compound; symmetry; case; theory; remark; result; measured
tetragonal AuGaTe2 (gold gallium telluride); I-42d; cell parameters taken from AgGaTe2; BLYP+D4; without LO-TO splitting; highest Γ-point phonon frequency 196 1/cm; -
rhombohedral Y-Ni-Ga compound YNiGa2; R-3m; cell parameters taken from YNiSi2; LDA; -; computed band-gap energy 0.00 eV; -
3C-SiC; F-43m; +1% equibiaxial strain in (110); Tersoff (force field); -; volume 10.0 Å³/atom; unstrained SiC (F-43m): volume 10.35 Å³/atom (diffraction)
orthorhombic Ta3Nb3S4 (tantalum niobium sulfide); Amm2; -; rVV10; -; formation energy -0.72 eV/atom; -
orthorhombic Ta-Pd compound Ta2Pd3; Fmmm; -; vdW-DF2; -; DOS within ~0.4 eV of EF 0.772 states/eV per atom; -
monoclinic In2AlGaS4 (indium aluminum gallium sulfide); Cm; -; LDA; -; effective mass of electrons 0.25 m_e; -
triclinic AlPS3Se; P1; -; PBEsol; -; "polycrystalline transverse sound velocity 2.336 km/s; θD from elastic constants 271.3 K"; -
orthorhombic Mg3MoP4 (magnesium molybdenum phosphide); Pmn21; uniaxial strain ε = -1% along [100]; TM; -; computed band-gap energy 0.85 eV; -